Calculated properties

Crystal & Symmetry & Case & Functional & Remark & Highest Γ-point phonon frequency [cm^-1] & experimental value \\
\hline
monoclinic zirconium(IV) oxide & - & - & PET-OMAD-S (machine-learned potential) & without LO-TO splitting & 725 & highest zone-centre phonon = 757 cm⁻¹ (monoclinic, highest Raman-active mode, Raman spectroscopy) \\
hcp elemental magnesium & P6_3/mmc & - & GGA-PBEsol & without LO-TO splitting & 256 & highest zone-centre phonon = 7.23 THz (hcp, 290 K, Γ3+ mode, from force-constant fit to measured phonon data) \\
TiOS & P213 & - & GGA-PBEsol & without LO-TO splitting & 572 & - \\
NaCl-type tin monoarsenide & - & under 4.5 GPa & PET-MAD-S 1.6 (machine-learned potential) & without LO-TO splitting & 82 & - \\
trigonal TiTaC & P3m1 & - & PET-OMat-S (machine-learned potential) & without LO-TO splitting & 614 & - \\
trigonal Hf2TiC2N & P3m1 & - & r²SCAN & without LO-TO splitting & 673 & - \\
tetragonal ordered Sc0.5Al0.5N & P-4m2 & biaxially strained by +0.75% in the (100) plane & GGA-PBEsol & without LO-TO splitting & 648 & - \\
1T-SnSSe & - & - & PBE+D3(BJ) & without LO-TO splitting & 306 & - \\
ScGaAl2N4 & P-42m & +3.6% biaxial strain in the (001) plane & PW91 & without LO-TO splitting & 673 & - \\
RbSnAs & P63mc & - & LDA & without LO-TO splitting & 219 & - \\
tetragonal zirconium(II) hydride & - & under 10 GPa & PET-OMAD-S (machine-learned potential) & without LO-TO splitting & 1346 & - \\
elemental silicon (Si) & - & - & GGA-PBE & without LO-TO splitting & 500 & highest zone-centre phonon = 520 cm⁻¹ (diamond cubic, single crystal, micro-Raman) \\
hexagonal TiMo2CN2 & P-6m2 & - & GGA-PBEsol & without LO-TO splitting & 692 & - \\
AuPdIn & F-43m & - & GGA-PBE & without LO-TO splitting & 150 & - \\
cubic caesium hexachlorogermanate (Cs2GeCl6) & Fm-3m & - & GGA-PBEsol & without LO-TO splitting & 295 & - \\
magnesium monoxide (MgO) & - & - & GGA-PBEsol & without LO-TO splitting & 391 & highest zone-centre phonon = 396 cm⁻¹ (rocksalt, single crystal, 300 K, infrared spectroscopic ellipsometry) \\